{"compound": "Cu2GaAlO4(11-20) slab", "space_group": "P-3m1", "system": "film 4.4 angstroms in thickness", "method": "PBE", "electron affinity (EA) [eV]": 3.9}
{"compound": "Rb2CaH4", "system": "(001)-oriented film, approximately 15 Å thick", "method": "HSE06", "electron affinity (EA) [eV]": 0.7}
{"compound": "orthorhombic GeS", "space_group": "Pnma", "system": "sheet, 3 layers", "method": "HSE06@PBE", "electron affinity (EA) [eV]": 3.3, "observed": "GeS (Pnma): electron affinity = 4.11 eV (photoemission ionisation energy minus band gap)"}
{"compound": "Sb4Se3Te3", "space_group": "Pm", "system": "two-dimensional structure, 1L", "method": "HSE06@PBE", "remark": "doubtful", "electron affinity (EA) [eV]": 4.0}
{"compound": "r-boron nitride", "space_group": "R3m", "system": "two-dimensional structure, 4L", "method": "rev-vdW-DF2", "remark": "doubtful", "electron affinity (EA) [eV]": 2.0, "observed": "BN (cubic, F-43m): electron affinity = -0.3 eV"}
{"compound": "chalcopyrite AISe(110) slab", "space_group": "I-42d", "system": "film 8.8 angstroms in thickness", "method": "LDA", "electron affinity (EA) [eV]": 4.7}
{"compound": "GeSi2N4", "space_group": "P21/m", "system": "(010) surface, 4.4 Å film", "method": "HSE06@PBE", "electron affinity (EA) [eV]": 4.9}
{"compound": "SnGeO4(100) slab", "space_group": "Cmmm", "system": "film 6.5 angstroms in thickness", "method": "PBE", "electron affinity (EA) [eV]": 6.9}